Calculated properties

HSEsol run on Ba2SbCl (#166) finished: net magnetization = 0.00 μB/atom
PBEsol+DMFT at 600 K with U = 5.2 eV and no U on the anions, paramagnetic run on AlCrCl6 (#146), u: 5.2, double counting: following, kelvin: 600 finished: largest long-time local moment (z component, paramagnetic DMFT) = 3.0 μ_B, largest DMFT instantaneous on-site magnetic moment (z component) = 3.21 μ_B
DFT-r2SCAN run on Li2OsZn3 (#164) finished: formation energy = -0.09 eV atom⁻¹
r²SCANh run on ordered K0.5Na0.5NO3 (#9) finished: formation energy = -1.00 eV atom⁻¹
DFT-r2SCAN run on Li2EuSn (#225) finished: crystal density = 5.43 g cm⁻³, crystal binding energy relative to isolated atoms = 2.71 eV atom⁻¹, DOS at the Fermi level = 0.178 per eV per atom
DFT-r2SCAN run on ScCrB3 (#63) finished: largest local moment = 2.36 μ_B, magnetization = 0.00 T, absolute DOS spin polarization at E_F = 0.0 %, min(E_non-FM) − E_FM = -141 meV per magnetic atom
DFT-PBE run on Zr2AlSi2 (#127) finished: crystal density = 5.09 g cm⁻³, crystal binding energy relative to isolated atoms = 5.65 eV atom⁻¹, DOS at the Fermi level = 0.79 per eV per atom
DFT-r2SCAN run on SrYb3O4 (#221) finished: net magnetization = 0.00 μB/atom
DFT-PBE run on ordered CdI1.6Br0.4 (#5) finished: atomic volume = 81.6 A^3/atom
DFT-r2SCAN run on GeReO4 (#12) finished: theoretical minimum direct band gap = 1.23 eV
DFT-PBE run on Li3Ga2 (R-3m) finished: crystal density = 3.49 g cm⁻³, E_hull (compound itself excluded from the hull) = -6 meV/atom, crystal binding energy relative to isolated atoms = 2.34 eV atom⁻¹, DOS at the Fermi level = 0.20 per eV per atom
r²SCAN+rVV10 run on LaCuCl4 (I41/a) finished: net magnetization = 0.00 μB/atom
DFT-HSE06 run on Tl2Pd3S4 (#70) finished: theoretical bandgap energy = 1.45 eV
PBEsol+U+V (U and V by linear response) run on KCrF3 (I4/mcm), element: Cr finished: largest magnetic moment on any atom calculated with PBEsol+U+V = 3.10 μ_B
r²SCANh run on CdHfTeO6 (P321) finished: formation energy = -2.07 eV atom⁻¹
DFT-r2SCAN run on SrBi3 (Pm-3m) finished: net magnetization = 0.00 μB/atom
r²SCAN+U run on CaCo4O5 (#60) finished: net magnetization = 0.00 μB/atom
DFT-r2SCAN run on Tl4Ca3O9 (#12) finished: theoretical bandgap energy = 0.91 eV
DFT-r2SCAN run on Na2NbF6 (#136) finished: largest local moment = 0.47 μ_B, magnetization = 0.09 T, min(E_non-FM) − E_FM = 0.0 meV per magnetic atom
r²SCAN+U run on K3FeBrF5 (#83) finished: largest local moment = 3.93 μ_B, magnetization = 0.00 T, min(E_non-FM) − E_FM = -88 meV per magnetic atom
LAK run on Mg2BeP2 (#156) finished: crystal density = 2.26 g cm⁻³, E_hull (compound itself excluded from the hull) = 98 meV/atom
DFT-r2SCAN run on perovskite SrCrO3 finished: largest local moment = 1.59 μ_B, magnetization = 0.00 T, absolute DOS spin polarization at E_F = 0.0 %, min(E_non-FM) − E_FM = -79 meV per magnetic atom [expt.: SrCrO3 (tetragonal perovskite, P4/mmm): ordered moment 0.8 μB (for Cr, minority tetragonal phase)]
r²SCAN+rVV10 run on K6U2Mo4O21 (#2) finished: shear modulus G = 11 GPa, modulus of elasticity in tension = 30 GPa
r²SCAN+rVV10 run on TbBi2O4I (#123) finished: atomic volume = 18.3 A^3/atom [expt.: volume 18.33 Å³/atom (diffraction)]
r²SCAN+rVV10 run on UBr3Cl (#44) (remark: the magnetic order is undecided) finished: largest local moment = 1.97 μ_B, magnetization = 0.16 T, min(E_non-FM) − E_FM = 0.0 meV per magnetic atom
DFT-r2SCAN run on LiTi2Se3 (#166) finished: theoretical bandgap energy = 0.00 eV
DFT-PBE run on Gd3CrS6 (#12) finished: net magnetization = 0.40 μB/atom
DFT-r2SCAN run on SrCaAuIn7 (#99) finished: net magnetization = 0.00 μB/atom
DFT-HSE06 run on Lu2BiO3F3 (#44) finished: atomic volume = 13.5 A^3/atom
r²SCANh run on Ba3PbHf2O9 (#164) finished: theoretical bandgap energy = 4.45 eV
r²SCAN+U run on NiRhF8 (#2) finished: largest local moment = 0.99 μ_B, magnetization = 0.10 T, min(E_non-FM) − E_FM = -8 meV per magnetic atom
r²SCAN+rVV10 run on TaO2F (Pnma) finished: crystal density = 7.72 g cm⁻³, E_hull (compound itself excluded from the hull) = 61 meV/atom, crystal binding energy relative to isolated atoms = 6.95 eV atom⁻¹